Calculated properties

rev-vdW-DF2 predicts that Ru2CoAl4 (R-3m) has an average volume per atom of 14.2 Å3/atom.
HSE06 gives Cu₃Ti₅ (P4̄m2) a mean density of states in a window of roughly ±0.2 eV centred on EF of 0.518 states/eV per atom, a spin polarization near the Fermi level of -3.07 % and a largest local spin magnetic moment μ_spin of 1.159 μB.
r²SCAN+D3(BJ)-ATM predicts that GaInZnSe₄ (I4̄) has an average electron effective mass of 0.15 m_0.
PBEsol predicts that Cd₂SO (Pmc2₁) has a mass density of 5.637 g/cm3, an average nearest-neighbor distance of 2.279 Å, a mean S–neighbor distance (4 nearest neighbors) of 2.516 Å and a mean O–neighbor distance (4 nearest neighbors) of 2.215 Å.
PBEsol predicts that Al₃PdTaTi (Amm2) has an average volume per atom of 15.4 Å3/atom.
Experimentally, ScVO4 (I41/amd) has a volume of 11.79 Å³/atom (296 K, diffraction). r²SCAN predicts that ScVO4 (C2/m) has an average volume per atom of 12.7 Å3/atom.
rev-vdW-DF2 predicts that In2S2Se (Immm) (on the lattice of Sc2S2Se) has a softest optical mode frequency at q = 0 (negative if unstable) of -67.56 1/cm.
r²SCAN gives Na2MgZnAs2 (P-4m2) an average volume per atom of 21.3 Å3/atom.
r²SCAN predicts that BiHgLiF₆ (P3) (uniaxial strain ∥ [0001]: +1%) (remark: doubtful: two programs disagree under PBEsol) has a total (electronic + ionic) dielectric constant of 41.7.
r²SCAN predicts that Hf₂NaN₃ (P3̄m1) (-0.5% (0001) biaxial strain) has a softest optical mode frequency at q = 0 (negative if unstable) of 69.82 1/cm.
PET-MAD-S 1.6 (machine-learned potential) predicts that NbAu₃Te₄ (P4̄3m) has a polycrystalline shear modulus in the Voigt-Reuss-Hill approximation of 15.08 GPa, a Hill Young's modulus EH of 39.45 GPa, a single-crystal elastic constant C11 of 62.90 GPa, a single-crystal elastic constant C12 of 19.96 GPa, a single-crystal elastic constant C44 of 11.86 GPa and a Hill-averaged Poisson ratio of 0.308.
SevenNet-0 (machine-learned potential) gives NiTiGe (P6̄m2) (using the TiIrGe cell parameters) a softest optical mode frequency at q = 0 (negative if unstable) of 105.8 1/cm.
PET-OMat-S+D3(BJ) (machine-learned potential) predicts that InSbS₃ (Cmc2₁) has a softest optical mode frequency at q = 0 (negative if unstable) of 36.86 1/cm.
WC gives ZnNiBaBr₆ (P312) a formation energy per atom of -1.26 eV per atom.
When GaP (P63mc) is measured, the band gap is 2.19 eV (nanostructure, film, 10 K, photoluminescence excitation). B3LYP predicts that wurtzite GaP has a calculated direct band gap of 2.615 eV.
PBEsol predicts that Li₂CsAsBr₆ (R3̄) (remark: without LO-TO splitting) has a maximum zone-center phonon frequency (no LO-TO splitting) of 292 1/cm.
LAK predicts that AlMn₂Mo (Fm3̄m) (-3% (001) biaxial strain) (remark: doubtful) has an average volume per atom of 15.1 Å3/atom.
r²SCAN predicts that Pd₇Ti (Fm3̄m) has a formation energy per atom of -0.33 eV per atom.
WC gives Pd₂WTi₃ (Cmmm) (at 3 GPa) a calculated band-gap energy of 0.00 eV.
r²SCAN+SOC predicts that W2VMoC4 (R3m) (remark: doubtful: it includes the strain energy of another functional's geometry) has a formation energy per atom of 0.01 eV per atom.
r²SCAN predicts that ZrSc₂SrO₆ (P3̄m1) has an average volume per atom of 13.6 Å3/atom.
PBEsol predicts that Ga3B2P3Sb2 (R3m) (-0.5% biaxial strain in the (0001) plane) has a softest optical mode frequency at q = 0 (negative if unstable) of 34.71 1/cm.
PBEsol predicts that ZrMnAg₂Se₄ (Fmm2) has a mass density of 5.470 g/cm3, an average nearest-neighbor distance of 2.520 Å, an a-axis length of 8.326 Å, a lattice parameter b of 8.337 Å, a c-axis length of 11.86 Å and a mean Ag-site bond distance (CN = 4) of 2.602 Å.
PBEsol predicts that Ag2CdZrS4 (I-42m) has an average volume per atom of 23.6 Å3/atom.